[GGA-PBEsol] half-Heusler TaIrGe: me* = 0.26 m₀
[SevenNet-l3i5 (machine-learned potential)] SrLaAg2Si2 (P-3m1): volume = 24.5 A^3/atom
[HSE06] Ta2V5 (I4/mmm): DOS near EF (about ±0.2 eV) = 0.948 states/eV per atom
[HSE06+D3(BJ)] W4Se5STe2 (P1): volume = 19.8 A^3/atom
[MEAM (force field)] fluorite-type platinum dialuminide, +3.38% [001]/[110] shear strain: lowest zone-center optical phonon frequency (negative if imaginary) = 315.1 1/cm
[HSE06] ruthenium dinitride (Pnnm): lowest zone-center optical phonon frequency (negative if imaginary) = 164.4 1/cm
[AM05] Ti2Nb2C3N (Cmmm): volume = 10.4 A^3/atom
[r²SCAN] Sr2CaRuS6 (I4/m): lowest zone-center optical phonon frequency (negative if imaginary) = -62.23 1/cm
[HSE06] Sr2ScAuO6 (Fm-3m): νH = 0.260, polycrystalline longitudinal sound velocity = 6.527 km s⁻¹, transverse sound velocity vt of the polycrystalline aggregate = 3.717 km s⁻¹, elastic-constant Debye temperature TD = 525.5 K
[LDA] YCoGa2 (Cmcm): DOS near EF (about ±0.2 eV) = 0.818 states/eV per atom
[HSE06] MgCd2Zn4O7 (Cm), +1% biaxial strain in the (001) plane: theoretical minimum direct band gap = 2.470 eV, strain energy per atom = 1.532 meV atom⁻¹, average in-plane stress (tensile positive) = 2.260 GPa
[HISS] gallium bismuthide (Fm-3m): DOS near EF (about ±0.2 eV) = 0.493 states/eV per atom, average electron speed at the Fermi level = 13.95 10⁵ m/s
[PBEsol+DMFT] Y2CoGa3 (Cm), on the lattice of Y2CoSn3: theoretical band-gap energy = 0.00 eV
[r²SCAN] MgAuPtAl (F-43m): DOS near EF (about ±0.2 eV) = 0.267 states/eV per atom, average electron speed at the Fermi level = 12.28 10⁵ m/s, direction-averaged Drude plasma frequency = 8.258 eV, orientationally averaged ρλ figure of merit = 8.932 10⁻¹⁶ Ω m²
[PET-OMat-S (machine-learned potential)] La2RuAg (P21/m): formation energy per atom = -0.28 eV atom⁻¹
[optB88-vdW] zinc blende indium nitride, (001) biaxial strain, ε = +0.8%: strain energy per atom = 0.716 meV atom⁻¹, average in-plane stress (tensile positive) = 0.976 GPa
[r²SCAN] KLa2NbO6 (C2/m), (010) biaxial strain, ε = +3%: lowest zone-center optical phonon frequency (negative if imaginary) = 83.87 1/cm
[HSE06] Hf2Mo (Cmcm), with the lattice vectors of Ta2Mo: DOS near EF (about ±0.2 eV) = 0.730 states/eV per atom
[AM05] AgAlO2 (P63/mmc), -0.75% biaxial strain in the (11-20) plane: theoretical band-gap energy = 1.59 eV; vs measured: unstrained AgAlO2 (Pna21): band gap 2.8 eV (powder)
[GGA-PBEsol] LuVN2 (P63/mmc): volume = 10.3 A^3/atom
[GGA-PBEsol] Mg2ScNi3 (P4/mmm) (remark: without LO-TO splitting): highest optical phonon frequency at Γ = 328 1/cm
[GGA-PBEsol] NbSi2C3 (P3m1): DOS near EF (about ±0.2 eV) = 0.495 states/eV per atom, direction-averaged Drude plasma frequency = 2.932 eV, ab-plane unscreened plasma frequency = 3.028 eV, unscreened plasma frequency along c = 2.728 eV, orientationally averaged ρλ figure of merit = 14.77 10⁻¹⁶ Ω m², resistivity–mean free path product in the basal plane = 14.07 10⁻¹⁶ Ω m²
[LDA] AgCuCdSnSeS3 (P1), (010) biaxial strain, ε = +3%: volume = 22.7 A^3/atom
[HSE06] Ta4GeSi7 (Pmm2) (remark: doubtful: it includes the strain energy of another functional's geometry): formation energy per atom = -0.41 eV atom⁻¹